DFT results

GGA-PBEsol run on α-Sr2CrO4(001) surface (I4/mmm, tetragonal), 6.3 Å thick finished: workfunction = 2.54 eV
GGA-PBE run on orthorhombic NbW(100) surface (Cmmm, orthorhombic), 6.4 Å thick finished: workfunction = 3.78 eV
vdW-DF-cx run on Ge3C (P3m1), (11-20) surface, 8.9 Å film (remark: doubtful: it includes the strain energy of another functional's geometry) finished: γ_surf = 0.55 J/m2
GGA-PBEsol run on monoclinic RhCuAl2(010) surface (C2/m, monoclinic), 4.3 Å thick finished: γ_surf = 1.91 J/m2
LDA run on orthorhombic SbSeI (Pnma, orthorhombic), sulfur on the selenium site (S_Se), 1-in-8 replacement (remark: doubtful: it includes the strain energy of another functional's geometry) finished: substitution energy E_sub = -0.23 eV
GGA-PBEsol run on monoclinic WCrSi4(100) surface (C2/m, monoclinic), 15.3 Å thick (remark: doubtful) finished: density of states within about 0.2 eV of the Fermi energy = 0.430 states/eV per atom
GGA-PBEsol run on tetragonal ordered Hf0.5Zr0.5SiO4 (I-4m2, tetragonal), boron on the silicon site (B_Si) (site 2 of 2), 1-in-8 replacement finished: lattice constant a = 6.586 Å, cell length c = 5.920 Å, average distance from the dopant site to its 4 nearest neighbors = 1.485 Å, change in average atomic volume = -1.262 %
PBE+D2 run on VMoNi4 (C2/m) finished: density of states within about 0.4 eV of the Fermi energy = 0.808 states/eV per atom
GGA-PBEsol run on trigonal ordered CuIn0.5Ga0.5O2(10-10) surface (P-3m1, trigonal), 8.2 Å thick finished: average nearest-neighbor distance = 1.886 Å, slab thickness between the outermost nuclei = 7.628 Å, separation of the closest pair of atoms = 1.820 Å
rev-vdW-DF2 run on ZrPtSi2 (Pmn21), (100) surface, 8.1 Å film (remark: doubtful: it includes the strain energy of another functional's geometry) finished: γ_surf = 1.39 J/m2
GGA-PBE run on wurtzite ZnSe(10-10) surface, 3.5 Å thick finished: γ_surf = 0.22 J/m2 [experimental value: ZnSe (F-43m): surface energy = 0.6 J/m² ((110) face, fracture energy, fracture experiments)]
SevenNet-0 (machine-learned potential) run on cubic Au2O (Pn-3m, cubic), neutral gold-site vacancy (V_Au), 24-atom simulation cell, Au-rich chemical potentials finished: defect formation energy = -0.12 eV
r2SCAN+D3(BJ) run on SbAsI6 (R3), sheet, 2 layers finished: computed Eg^dir = 2.288 eV
GGA-PBEsol run on monoclinic Hf2V2CN3(010) surface (C2/m, monoclinic), 7.7 Å thick finished: average nearest-neighbor distance = 2.005 Å, slab thickness between the outermost nuclei = 6.209 Å, separation of the closest pair of atoms = 1.877 Å
r²SCAN run on tetragonal ordered W0.5Mo0.5O3 (P4/nmm, tetragonal), neutral tungsten-on-molybdenum antisite defect (W_Mo), 32 atoms/cell finished: computed largest energy gap near the Fermi level = 0.483 eV, computed gap between the highest occupied and lowest unoccupied levels = 0.483 eV
GGA-PBEsol run on monoclinic ordered Zr0.5Ti0.5Ge0.5Si1.5(100) surface (C2, monoclinic), 4.3 Å thick finished: γ_surf = 1.63 J/m2
r²SCAN run on Hf6CN5 (C2/m), (100) surface, 20.3 Å film finished: γ_surf = 1.54 J/m2
r²SCAN run on YNi, slab model of the (001) surface, ~11 Å thick finished: density of states within about 0.2 eV of the Fermi energy = 0.559 states/eV per atom
GGA-PBE run on wurtzite InAs (remark: doubtful: it includes the strain energy of another functional's geometry) finished: enthalpy of formation = -0.23 eV per atom [experimental value: InAs (F-43m): formation enthalpy = -60 kJ/mol (298 K, thermochemical tables)]
GGA-PBEsol run on monoclinic Be12Ti (C2/m, monoclinic), neutral beryllium-site vacancy (V_Be) (10-fold site), 26 atoms/cell finished: mean radial displacement of the defect's first coordination shell (positive outward) = -0.021 Å, max. displacement of host atoms = 0.083 Å
GGA-PBE run on orthorhombic MoP2 (Cmc21, orthorhombic) (remark: doubtful: it includes the strain energy of another functional's geometry) finished: enthalpy of formation = -0.56 eV per atom
GGA-PBEsol run on tetragonal Ti2ZrCN2 (I4mm, tetragonal) finished: enthalpy of formation = -1.61 eV per atom
rev-vdW-DF2 run on alpha-GeSe, two-dimensional (2D) nanosheet, 2 layers thick finished: average nearest-neighbor distance = 2.554 Å, height difference Δz between the highest and lowest atoms = 8.126 Å, average layer spacing d_avg = 5.542 Å
GGA-PBE run on Ga6P3Sb2As (C2) finished: compression modulus = 61 GPa
rev-vdW-DF2 run on hexagonal BN (P-6m2, hexagonal) finished: electron effective mass m* = 0.84 mₑ
GGA-PBE run on rhombohedral B2NP(11-20) surface (R3m, rhombohedral), 4.4 Å thick finished: γ_surf = 0.88 J/m2
GGA-PBEsol run on monoclinic GeSi2(010) surface (C2/m, monoclinic), film thickness: 7.8 Å, termination: H finished: E_vac − E_CBM = 3.54 eV
r2SCAN+rVV10 run on orthorhombic TiNbMo2(010) surface (Imm2, orthorhombic), 4.4 Å thick finished: workfunction = 4.47 eV
LDA run on ScIn4GaN6 (P3m1), Ge substituting for In (site 2 of 4), 1 in 12 finished: substitution energy E_sub = -0.36 eV
SevenNet-0 (machine-learned potential) run on Al5P2As3 (R3m) (remark: without LO-TO splitting) finished: highest Γ-point phonon frequency = 403 cm^-1
GGA-PBEsol run on monoclinic ordered In0.5Sc0.5N (Cm, monoclinic) finished: V/N = 14.7 Å³ per atom
LDA run on trigonal Ga3NAs2(11-20) surface (P3m1, trigonal), 7.4 Å thick finished: E_vac − E_CBM = 4.51 eV